Computed values

- tetragonal Ni2CoSi6 (space group I4/mmm): SCAN D(E) averaged from about 0.2 eV below to about 0.2 eV above EF 0.147 states/eV per atom
- orthorhombic AgMo (space group Cmmm): PBEsol longest Ag–neighbour distance in the first coordination sphere 2.928 Å
- orthorhombic Zr2GeSiTe8 (space group Pmmm): PBEsol computed VBM–CBM gap 0.0 eV
- trigonal MoWS2Se2 (space group P3m1), -1% isotropic strain within the (0001) plane: LDA directionally averaged hole effective mass (harmonic mean) 0.763 m_0
- YTaO4 (space group Cmc21), at 10 GPa: r²SCAN a-axis length 3.827 Å, length of lattice vector b 14.35 Å, unit-cell parameter c 5.317 Å, volumetric mass density 7.593 g/cm^3, average distance from each atom to its closest neighbor 1.976 Å, Y-site bond length averaged over the 7 nearest neighbours 2.359 Å; vs measured: YTaO4 (phase not stated) at ambient pressure: density = 7.5 g/cm³ (Nb-activated phosphor)
- wurtzite GaP (space group P63mc), +3.6% shear strain between [0001] and [11-20]: GW (G0W0@PBEsol) computed lowest direct bandgap 2.065 eV; vs measured: GaP (P63mc): band gap = 2.19 eV (nanostructure, film, 10 K, photoluminescence excitation)
- W3MoN4 (space group Pmm2): PBE atomic volume 10 Å³/atom
- rhombohedral Zr2Hf2N3 (space group R3m): PBE a-axis length 3.217 Å, unit-cell parameter c 31.91 Å, volumetric mass density 10.13 g/cm^3, average distance from each atom to its closest neighbor 2.265 Å, minimum first-shell coordination distance d_min of N 2.229 Å, longest N–neighbour distance in the first coordination sphere 2.312 Å